Crystal	Space group	System	Theory	Remark	Result	observed
monoclinic InLaAu2Zn2	C2/m, no. 12	-	PBEsol	doubtful: it relaxed to a cell whose proportions differ from the given one's by over 8%	softest optical mode frequency at q = 0 (negative if unstable) 40.86 cm-1	-
tetragonal Ba4CaO5	I4/m, no. 87	-	PBEsol+D3	-	mean atomic volume 19.0 Å3/atom	-
CsCoO2	Fd-3m	-	PBEsol	-	N(E) within ~0.2 eV of EF 0.553 states/eV per atom; near-EF spin polarization -62.09 %; largest local magnetic moment (spin contribution) 1.250 μB	CsCoO2 (Cmce): ordered moment = 2.628 μB (for Co, 300 K, neutron powder diffraction)
tetragonal Fe2InSi	P4/mmm, no. 123	-	PBEsol	-	formation enthalpy -0.15 eV atom⁻¹	-
hexagonal Pt2Si	-	+2.25% [0001]/[1-100] shear strain	r²SCAN	-	N(E) within ~0.2 eV of EF 0.199 states/eV per atom; strain energy Es 2.197 meV/atom; shear stress 2.136 GPa	-
monoclinic GaB3NP3	Pm, no. 6	-	MACE-MPA-0 (machine-learned potential)	-	formation enthalpy -0.13 eV atom⁻¹	-
monoclinic TiMnSe4	C2/m, no. 12	-	r²SCAN	-	N(E) within ~0.2 eV of EF 0.270 states/eV per atom; near-EF spin polarization 66.79 %; largest local magnetic moment (spin contribution) 3.363 μB	-
trigonal NbMo2Si3C6	P3m1, no. 156	-	r²SCAN	-	crystallographic density Dx 5.187 g/cm^3; ⟨dNN⟩ 1.942 Å; unit cell dimension a 3.162 Å; unit-cell edge length c 16.31 Å; average Nb-site bond length (4 nearest neighbors) 2.050 Å	-
rhombohedral Bi2Sn3Sb6	R3m, no. 160	at p = 0.5 GPa	LDA	-	N(E) within ~0.4 eV of EF 0.386 states/eV per atom	-
monoclinic RuCuAl4	C2/m, no. 12	+3% [100] uniaxial strain, lateral dimensions fixed	PBEsol	-	N(E) within ~0.2 eV of EF 0.241 states/eV per atom; strain energy Es 9.186 meV/atom; stress along the uniaxial loading direction (positive for tension) 6.795 GPa	-
AgCd2InS4	Cm	-	HSE12	-	theoretical smallest direct gap 1.615 eV; median optical transition energy 7.032 eV	-
tetragonal Rb3MnCl5	I4/mcm, no. 140	-	r2SCAN+rVV10	-	mean atomic volume 29.8 Å3/atom	-
cubic BaZrO3	Pm-3m	-2% biaxial strain in the (110) plane	GLLB-SC	-	conduction-band effective mass 0.56 m_0	-
cubic InSn2TaO6	Fm-3m, no. 225	-	HSE06	-	theoretical band gap Eg 2.90 eV	-
simple cubic Sn	-	-	LDA (VWN)	-	N(E) within ~0.2 eV of EF 0.589 states/eV per atom	-
monoclinic InAl2Ga2Sb3As2	Cm, no. 8	-	SevenNet-l3i5 (machine-learned potential)	-	formation enthalpy -0.22 eV atom⁻¹	-
TiNiSi-type TiPtGe	-	-	HSE06	-	mean atomic volume 15.4 Å3/atom	-
tetragonal Ta2Nb3	I4/mmm, no. 139	-	PBEsol	-	bulk modulus B 192 GPa	-
Ge6Si5C3	Cm	+1% uniaxial strain along [001]	PBEsol	-	N(E) within ~0.4 eV of EF 0.103 states/eV per atom; strain energy Es 0.687 meV/atom; stress along the uniaxial loading direction (positive for tension) 1.406 GPa	-
hexagonal Ni3Co	P63/mmc, no. 194	-2.4% equibiaxial strain in (0001)	HSE06	-	N(E) within ~0.2 eV of EF 0.376 states/eV per atom; near-EF spin polarization -52.03 %; largest local magnetic moment (spin contribution) 2.306 μB	unstrained Ni3Co (Fm-3m): ordered moment = 1.9 μB (for Co, neutron diffraction)
orthorhombic HgVS2	Pmc21, no. 26	FM	rVV10	-	N(E) within ~0.4 eV of EF 0.467 states/eV per atom; near-EF spin polarization -28.76 %; G_Hill 15.81 GPa; Young's modulus (Voigt–Reuss–Hill average) 42.60 GPa; largest local magnetic moment (spin contribution) 0.550 μB; ν (Hill average) 0.347	-
rhombohedral HgMgSeTe	R3m, no. 160	-	r²SCAN	-	mean atomic volume 31.4 Å3/atom	-
Ga2TaSbO8	Cmmm	at 6 GPa	r²SCAN	-	theoretical band gap Eg 2.37 eV	-
Ba2Sc2O5	Pbam	at 8 GPa	HSE06	-	unit cell dimension a 5.823 Å; b lattice parameter 11.51 Å; unit-cell edge length c 3.927 Å; crystallographic density Dx 5.607 g/cm^3; ⟨dNN⟩ 2.137 Å; largest Ba–ligand distance in the first coordination shell 2.897 Å	-